Simulation summary

Compound	Space group	System	experiment	Theory	Remark	Result
In2MnZnF6	No. 225	-2% (110) biaxial strain	-	MACE-MPA-0 (machine-learned potential)	-	lowest optical phonon at the zone centre (negative if imaginary) 21.04 cm⁻¹
B2Al3P2As3	No. 160	-	-	LDA	-	volume 18 Å³/atom
Zr2Ti2Ru	No. 166	-	-	LDA (VWN)	-	density of states within about 0.2 eV of the Fermi level 0.835 states/eV per atom
NbPdAl	I4mm	on the lattice of NbPdGa	-	r2SCAN+SOC	-	density of states within about 0.2 eV of the Fermi level 0.334 states/eV per atom; mean Fermi velocity 5.278 10⁵ m/s
InAl2GaN2Sb2	No. 6	-	-	PBEsol	-	density of states within about 0.2 eV of the Fermi level 0.184 states/eV per atom; shear modulus (Hill average) 31.43 GPa; Young's modulus (Hill average) 83.66 GPa; Poisson's ratio (Hill average) 0.331; longitudinal speed of sound in a polycrystal 4.781 km/s; transverse speed of sound in a polycrystal 2.403 km/s
SrPb2SnTe4	No. 10	-	-	optPBE-vdW	-	calculated smallest direct gap 0.802 eV
Lu3C2	No. 164	fixed Y3C2 cell	-	HSE06	-	density of states within about 0.2 eV of the Fermi level 0.205 states/eV per atom
CGSe	No. 156	-	-	LDA	-	density of states within about 0.2 eV of the Fermi level 0.193 states/eV per atom
Cu2MgSiS4	No. 121	fixed Cu2CdSiS4 cell	-	r2SCAN	-	mean distance to the nearest neighbour 2.238 Å; mean distance from the Mg site to its 4 nearest neighbours 2.488 Å
CdZn5O6	No. 157	-	-	PBEsol	-	formation energy -1.4 eV/atom
NbMoCuAl5	No. 25	-	-	HSE06	-	density of states within about 0.2 eV of the Fermi level 0.245 states/eV per atom
Sn3SSe3Te2	No. 156	fixed Pt3SSe3Te2 cell	-	HSE12s+SOC	-	density of states within about 0.2 eV of the Fermi level 0.187 states/eV per atom
Pb4MgS5	No. 166	-	-	HSE06	without LO-TO splitting	highest zone-center phonon 287 cm-1
Ba2CaB2S6	No. 12	-	-	SevenNet-l3i5+D3(BJ) (machine-learned potential)	-	shear modulus (Hill average) 14.95 GPa; Young's modulus (Hill average) 40.18 GPa; Poisson's ratio (Hill average) 0.344; longitudinal speed of sound in a polycrystal 4.306 km/s; transverse speed of sound in a polycrystal 2.101 km/s; elastic Debye temperature 245.1 K
Mg2ZnN2	C2/m	-	-	r2SCANh	-	calculated band gap 1.7 eV
Cs2Na3LiSbAs	Pm	-	-	LDA	-	volume 32 Å³/atom
TiZnSb	No. 129	-	-	r2SCAN	-	density of states within about 0.2 eV of the Fermi level 0.856 states/eV per atom; Drude plasma energy (mean over directions) 4.081 eV; Drude plasma energy (in the basal plane) 4.372 eV; Drude plasma energy (along c) 3.424 eV; resistivity times mean free path, ρλ (mean over directions) 11.53 10⁻¹⁶ Ω m²; resistivity times mean free path, ρλ (in the basal plane) 10.43 10⁻¹⁶ Ω m²
ScAlN2	P3m1	-	-	RS-DDH	-	calculated band gap 4.5 eV
W2Cu3Zn	P4/mmm	-	-	MS2	-	density of states within about 0.2 eV of the Fermi level 0.473 states/eV per atom
BaLuO6Br	No. 149	-	-	PBEsol	-	lowest optical phonon at the zone centre (negative if imaginary) 35.39 cm⁻¹
chalcopyrite magnesium silicon diphosphide	-	-	band gap 2.34 eV (chalcopyrite, UV-vis-NIR transmittance)	DD-r2SCANH	-	calculated smallest direct gap 2.234 eV
ordered CdS0.4Te0.6	No. 119	-	-	r2SCAN	without LO-TO splitting	highest zone-center phonon 255 cm-1
PtGeS2Se	No. 12	-	-	HSE06	doubtful: it includes the strain energy of another functional's geometry	formation energy -0.4 eV/atom
CdIn2SiAs4	No. 121	-	-	HSE06	-	calculated band gap 0.9 eV